DFT results

When RuTiSr2O6 (P4/mbm, no. 127) (+1% isotropic strain within the (001) plane) is calculated with SevenNet-l3i5 (machine-learned potential), the strain energy E_s is 2.045 meV atom⁻¹ and the direction-averaged in-plane stress σ_ip (positive for tension) is 2.645 GPa. When OsZr (Pm-3m, no. 221) is calculated with SCAN, the mean atomic volume is 17 A^3/atom. As measured, it has a volume of 17.37 Å³/atom (diffraction). When ordered PtGe0.5Si0.5 (P4/mmm, no. 123) is calculated with PBE, the mean atomic volume is 16 A^3/atom. We ran optB88-vdW on CuLiH2 (P4/mmm, no. 123) and found that its mean density of states in a window of roughly ±0.2 eV centred on E_F is 0.057 states/eV per atom. When Ti2HfN3 (P-3m1, no. 164) (+1.6% isotropic strain within the (11-20) plane) is calculated with PBEsol, the ε_⊥ (normal to the (11-20) plane) is -0.981 %. We ran HSE06@PBE on ordered Zn0.75Hg0.25Te (P63mc, no. 186) and found that its calculated direct gap E_g,dir is 1.585 eV. When Mo3ZrCr4N8 (Cm, no. 8) is calculated with PET-OMat-S (machine-learned potential), the enthalpy of formation is -0.6 eV per atom. When hafnium nitride (P63/mmc, no. 194) is calculated with PBE (remark: without LO-TO splitting), the highest phonon wavenumber at q = 0 (without LO–TO splitting) is 633 cm⁻¹. We ran PBEsol on copper indium oxide (R3m, no. 160) and found that its enthalpy of formation is -0.9 eV per atom. When SnNbPb2O6 (P4mm, no. 99) is calculated with MACE-MPA-0 (machine-learned potential) (remark: doubtful: it relaxed to a cell whose proportions differ from the given one's by over 8%), the mean atomic volume is 16 A^3/atom. We ran PBE on WVCP (R3m, no. 160) and found that its resistivity–mean free path product in the basal plane is 10.95 10⁻¹⁶ Ω m² and its bulk resistivity × MFP, c direction is 18.35 10⁻¹⁶ Ω m². We ran PBE on TaSiGeC (R3m, no. 160) and found that its mean atomic volume is 17 A^3/atom.